r²SCAN+D3(BJ)-ATM predicts that TiLi (space group P4/nmm, No. 129) (remark: doubtful) has an average DOS within approximately ±0.2 eV of the Fermi level of 0.763 states/eV per atom and an average Fermi velocity of 2.534 10⁵ m/s.

optB88-vdW predicts that Pd2InF8 (space group C2/m, No. 12) (-1% uniaxial strain along [010]) has an average DOS within approximately ±0.4 eV of the Fermi level of 0.241 states/eV per atom.

vdW-DF-cx predicts that MgRh6Si4 (space group P-6m2) has a formation energy of -0.79 eV atom⁻¹.

PET-OMat-S (machine-learned potential) gives TiCrRu5Ir (space group Amm2) a volume per atom of 13.9 Å³/atom.

SevenNet-0 (machine-learned potential) predicts that AgGeSiAs2P (space group P1, No. 1) (remark: doubtful: it relaxed to a cell whose proportions differ from the given one's by over 8%) has a maximum zone-centre vibrational frequency of the computational cell of 404.4 1/cm and an energy relative to the composition-weighted average of AgGeSiP3 and AgGeSiAs3 in their Cm forms of -24.29 meV/atom.

DFT (PBEsol) predicts that ZrPdGe (space group P-6m2, No. 187) (remark: without LO-TO splitting) has a highest optical phonon frequency at Γ of 242 1/cm.

HSE06+BSE predicts that LiZn2GaS4 (space group I-42m, No. 121) has a BSE refractive index at 589 nm of 2.468.

r2SCAN meta-GGA gives NaAlSe2 (space group I-42d, No. 122) a volume per atom of 26.2 Å³/atom. When NaAlSe2 (C2/c) is measured, the volume is 24.88 Å³/atom (diffraction).